MS2 run on D019 Mg₃Al (remark: doubtful) finished: density of electronic states g(E) within roughly 0.2 eV on either side of the Fermi level = 0.461 states/eV per atom
DFT-LDA run on 1T-MoTe₂, at a pressure of 1 GPa finished: density of electronic states g(E) within roughly 0.2 eV on either side of the Fermi level = 0.391 states/eV per atom, mean carrier speed at the Fermi energy = 3.404 10⁵ m/s
DFT (PBEsol) run on NiFe (R3̄m, no. 166), ε_[112̄0] = +1%, uniaxial finished: density of electronic states g(E) within roughly 0.2 eV on either side of the Fermi level = 0.910 states/eV per atom, mean carrier speed at the Fermi energy = 3.423 10⁵ m/s, spin polarisation near the Fermi level = -47.43 %, highest spin moment of any atom = 2.391 Bohr magnetons, total energy per atom referenced to zero strain = 0.596 meV atom⁻¹, σ_uniaxial (tensile > 0) = 1.933 GPa; vs experimental value: unstrained NiFe (alloy, Fm-3m): ordered moment 2.6 μB (for Fe, neutron diffuse scattering)
DFT-LDA run on MoN (P63/mmc), +1.6% uniaxial strain along [0001], other dimensions held finished: density of electronic states g(E) within roughly 0.2 eV on either side of the Fermi level = 0.392 states/eV per atom